BaCu2Sb2Se6 in No. 2, neutral Se vacancy (VSe) (next to 1 Cu and 2 Sb), 33-atom supercell | SCAN0 | calculated largest gap near E_F: 2.067 eV | calculated highest occupied to lowest unoccupied eigenvalue gap: 2.067 eV
CdZn4SeTe4 in No. 8 | HSE06@PBE | calculated largest gap near E_F: 1.131 eV | calculated highest occupied to lowest unoccupied eigenvalue gap: 1.131 eV
3R-GaSe | M08-HX | calculated largest gap near E_F: 3.888 eV | calculated highest occupied to lowest unoccupied eigenvalue gap: 3.888 eV; vs experiment: band gap = 2.01 eV (295 K, photoluminescence peak)
Cs2LiBi in No. 63 | HSE06 hybrid DFT | calculated largest gap near E_F: 1.054 eV | calculated highest occupied to lowest unoccupied eigenvalue gap: 1.054 eV
NaLi2AsO4 in No. 31 | GW (G0W0 from HSE06) | calculated largest gap near E_F: 7.830 eV | calculated highest occupied to lowest unoccupied eigenvalue gap: 7.830 eV
Pb3SnS4 in No. 31, neutral Sn-on-Pb antisite (SnPb) (site 1 of 2), 32-atom supercell | AK13 | calculated largest gap near E_F: 1.829 eV | calculated highest occupied to lowest unoccupied eigenvalue gap: 1.829 eV
rock-salt PbTe, Sn-for-Pb substitution (SnPb), substitution level 1/16 | TASK | calculated largest gap near E_F: 1.360 eV | calculated highest occupied to lowest unoccupied eigenvalue gap: 1.360 eV; vs experiment: undoped PbTe (rock-salt, Fm-3m): band gap = 0.3 eV
InGa2As2Sb in No. 8 | HSE06 hybrid DFT | calculated largest gap near E_F: 0.609 eV | calculated highest occupied to lowest unoccupied eigenvalue gap: 0.609 eV
Li4MoO5 in No. 2, Br-for-O substitution (BrO) (site 2 of 5), substitution level 1/20 | HSE06 hybrid DFT (remark: doubtful) | calculated largest gap near E_F: 2.298 eV
Rb2ThPbS4 in No. 10, neutral S vacancy (VS) (next to 2 Pb, 3 Rb and 1 Th), 32-atom supercell | DD-r2SCANH (remark: doubtful) | calculated largest gap near E_F: 1.582 eV
HfTi3O8 in Immm, F substituting for O (site 2 of 3), 1 in 32 | CAM-B3LYP (remark: doubtful) | calculated largest gap near E_F: 4.023 eV | calculated highest occupied to lowest unoccupied eigenvalue gap: 4.023 eV
KAuI4O12 in No. 1, Sn-for-I substitution (SnI) (site 3 of 4), x_Sn = 12.5% | CAM-B3LYP (remark: doubtful) | calculated largest gap near E_F: 4.220 eV
Pb3SeTe2 in No. 71, Cl-for-Te substitution (ClTe), x_Cl = 25% | rMGGAC | calculated largest gap near E_F: 0.732 eV | calculated highest occupied to lowest unoccupied eigenvalue gap: 0.000 eV
Be4CoAl in F-43m, Pd substituting for Co, 1 in 8 | r2SCAN+rVV10 | calculated largest gap near E_F: 0.382 eV | calculated highest occupied to lowest unoccupied eigenvalue gap: 0.000 eV
monoclinic AgCNS, Te-for-S substitution (TeS), substitution level 1/8 | rev-vdW-DF2 | calculated largest gap near E_F: 2.161 eV | calculated highest occupied to lowest unoccupied eigenvalue gap: 2.161 eV; vs experiment: AgCNS (C2/c): band gap = 3.4 eV (powder, nanostructure, diffuse reflectance)
InSbSe3, Ti-for-In substitution (TiIn) in a sheet, substitution level 1/4 | HSE06 hybrid DFT | calculated largest gap near E_F: 0.904 eV | calculated highest occupied to lowest unoccupied eigenvalue gap: 0.904 eV | total spin magnetic moment of the cell: 1 μB | max. atomic spin moment m_s: 0.898 μB
Ba3SiO5 in No. 140, Sc-for-Ba substitution (ScBa) (10-fold site), substitution level 1/12 | evGW0@r2SCAN | calculated largest gap near E_F: 2.978 eV | calculated highest occupied to lowest unoccupied eigenvalue gap: 2.218 eV
Ca2Ta2O7 in No. 12, Zr-for-Ta substitution (ZrTa), substitution level 1/6 | HSE06 hybrid DFT | calculated largest gap near E_F: 4.948 eV | calculated highest occupied to lowest unoccupied eigenvalue gap: 1.192 eV | total spin magnetic moment of the cell: 1 μB | max. atomic spin moment m_s: 0.479 μB
anticotunnite Li2O, P-for-O substitution (PO), x_P = 6.25% | PBEsol+D3 | calculated largest gap near E_F: 3.737 eV | calculated highest occupied to lowest unoccupied eigenvalue gap: 0.333 eV; vs experiment: undoped Li2O (Fm-3m): band gap = 8.0 eV
LaAgCdP2 in No. 156 | r2SCAN meta-GGA | calculated largest gap near E_F: 0.970 eV | calculated highest occupied to lowest unoccupied eigenvalue gap: 0.970 eV
SrCaPb2Te4 in No. 10, Sn-for-Pb substitution (SnPb) (site 1 of 2), substitution level 1/8 | r2SCAN+rVV10 | calculated largest gap near E_F: 1.779 eV | calculated highest occupied to lowest unoccupied eigenvalue gap: 1.779 eV
Ca2LaNbO6 in No. 7, P-for-O substitution (PO) (site 6 of 6), substitution level 1/24 | r2SCAN+rVV10 (remark: doubtful) | calculated largest gap near E_F: 1.437 eV
GaAl2N2P in No. 1, neutral Al vacancy (VAl) (site 2 of 4), 24-atom supercell | r2SCAN meta-GGA | calculated largest gap near E_F: 0.202 eV | calculated highest occupied to lowest unoccupied eigenvalue gap: 0.000 eV
ilmenite-type MgGeO3 in R-3, S substituting for O, 1 in 24 | HSE06 hybrid DFT | calculated largest gap near E_F: 4.743 eV | calculated highest occupied to lowest unoccupied eigenvalue gap: 4.743 eV; vs experiment: undoped MgGeO3 (Pbca): optical gap = 5.68 eV (polycrystal, 295 K, diffuse reflectance)
MgLa2GeO6 in No. 148, Nb-for-La substitution (NbLa), substitution level 1/8 | HSE06 hybrid DFT | calculated largest gap near E_F: 3.157 eV | calculated highest occupied to lowest unoccupied eigenvalue gap: 1.804 eV | total spin magnetic moment of the cell: 2 μB | max. atomic spin moment m_s: 1.492 μB
AgAlSSe in No. 24, Mg-for-Al substitution (MgAl), substitution level 1/8 | HSE06 hybrid DFT | calculated largest gap near E_F: 2.393 eV | calculated highest occupied to lowest unoccupied eigenvalue gap: 0.000 eV | max. atomic spin moment m_s: 0.126 μB
Al6N2P3As in Cm | HSE06 hybrid DFT | calculated largest gap near E_F: 1.357 eV | calculated highest occupied to lowest unoccupied eigenvalue gap: 1.357 eV
In3Ga2AlAs6 in No. 25 | HSE06 hybrid DFT | calculated largest gap near E_F: 0.957 eV | calculated highest occupied to lowest unoccupied eigenvalue gap: 0.957 eV
In2TeSe in No. 156 | PBEsol0 | calculated largest gap near E_F: 1.364 eV | calculated highest occupied to lowest unoccupied eigenvalue gap: 1.364 eV
Cu2CdGeSe2Te2 in No. 5, Pb-for-Ge substitution (PbGe), substitution level 1/4 | r2SCAN meta-GGA | calculated largest gap near E_F: 0.287 eV | calculated highest occupied to lowest unoccupied eigenvalue gap: 0.000 eV
wurtzite BeO | HSE06 hybrid DFT | calculated largest gap near E_F: 9.626 eV | calculated highest occupied to lowest unoccupied eigenvalue gap: 9.626 eV; vs experiment: band gap = 10.5 eV (300 K, average over anisotropy)
Ag2CdGeTe4 in No. 82, neutral Cd-on-Ge antisite (CdGe), 32-atom supercell | HSE06 hybrid DFT (remark: doubtful) | calculated largest gap near E_F: 0.626 eV